{"compound": "C1 N1 Nb1 Ru1", "space_group": "Amm2", "system": "on the lattice of RuMoCN", "method": "DFT-HSE06", "theoretical band gap [eV]": 0.00}
{"compound": "Na2CdSnSe3S", "space_group": "P1", "method": "MACE-MPA-0 (machine-learned potential)", "transverse speed of sound in a polycrystal [km/s]": 1.452, "elastic Debye temperature [K]": 155.8}
{"compound": "Bi1 Sb1 Te5", "space_group": "Cm", "system": "-3% uniaxial strain along [010], other dimensions held", "method": "rVV10", "theoretical band gap [eV]": 0.26}
{"compound": "intermetallic WMoPtAl9", "space_group": "P312", "method": "WC", "density of states within about 0.4 eV of the Fermi level [states/eV per atom]": 0.378}
{"compound": "scandium zinc rhodium oxide ScZnRhO4", "space_group": "Imma", "method": "AM05", "theoretical band gap [eV]": 0.62}
{"compound": "AlVO4", "space_group": "P2/c", "method": "RPA@r2SCAN", "energy of formation [eV/atom]": -2.70}
{"compound": "K2Sb2STe2Se", "space_group": "P1", "method": "PET-OMAD-S (machine-learned potential)", "energy of formation [eV/atom]": -0.57}
{"compound": "Ta5Cr", "space_group": "C2/m", "system": "-1% uniaxial strain along [001]", "method": "TM", "density of states within about 0.2 eV of the Fermi level [states/eV per atom]": 1.204}
{"compound": "Sb1 Se1 Sn1", "space_group": "Pmn21", "method": "DFT-PBEsol", "volume [Å³/atom]": 30.1}
{"compound": "ruthenium nickel silicide RuNi3Si8", "space_group": "Pm-3m", "system": "+0.8% biaxial strain in the (001) plane", "method": "WC", "density of states within about 0.4 eV of the Fermi level [states/eV per atom]": 0.243}
{"compound": "Ag2ZnSiTe4", "space_group": "I-4", "method": "DFT-r2SCAN", "hole mass (harmonic mean over directions) [m_e]": 0.241}
{"compound": "Sc2SSe2", "space_group": "Immm", "method": "DFT-PBEsol", "bulk modulus [GPa]": 55}
{"compound": "intermetallic TaV3Pt4", "space_group": "I4/mmm", "method": "DFT-HSE06", "volume [Å³/atom]": 14.4}
{"compound": "rock-salt InN", "space_group": "Fm-3m", "system": "+4.5% shear strain between [110] and [001]", "method": "DFT-PBEsol", "remark": "without LO-TO splitting", "top optical phonon [cm-1]": 274, "lab value": "InN (F-43m): highest zone-centre phonon 457 cm⁻¹ (film, Raman scattering)"}
{"compound": "LaCoGa5", "space_group": "P4/mmm", "method": "DFT-r2SCAN", "remark": "without LO-TO splitting", "top optical phonon [cm-1]": 233}
{"compound": "CsCdYF6", "space_group": "P312", "method": "DFT-PBEsol", "remark": "without LO-TO splitting", "top optical phonon [cm-1]": 445}
{"compound": "ZnSnF6", "space_group": "R-3", "method": "DFT-r2SCAN", "energy of formation [eV/atom]": -2.69}
{"compound": "Cl6 Ge1 Li2 Pb1", "space_group": "R3", "method": "DFT-HSE06", "remark": "without LO-TO splitting", "top optical phonon [cm-1]": 304}
{"compound": "Cu2 Hg1 S4 Si1", "space_group": "I-42m", "system": "on the lattice of Cu2HgGeS4", "method": "DFT-r2SCAN", "mean distance to the nearest neighbour [Å]": 2.261, "mean distance from the Si site to its 4 nearest neighbours [Å]": 2.165}
{"compound": "TlPd5As", "space_group": "P4/mmm", "method": "PET-OMat-S (machine-learned potential)", "remark": "without LO-TO splitting", "top optical phonon [cm-1]": 222}
{"compound": "Ga1 In3 N2 P1 Sb1", "space_group": "Cm", "method": "DFT (LDA)", "volume [Å³/atom]": 20.2}
{"compound": "Mg2 Ra1 S2 Te1", "space_group": "Immm", "system": "on the lattice of RaMg2SeS2", "method": "DFT-PBEsol", "remark": "doubtful", "static permittivity": 14.8}
{"compound": "Mg2IrSi2", "space_group": "P4/mbm", "method": "mBEEF", "energy of formation [eV/atom]": -0.44}
{"compound": "B2 TiCo", "space_group": "Pm-3m", "method": "PET-OMat-S (machine-learned potential)", "remark": "without LO-TO splitting", "top optical phonon [cm-1]": 218}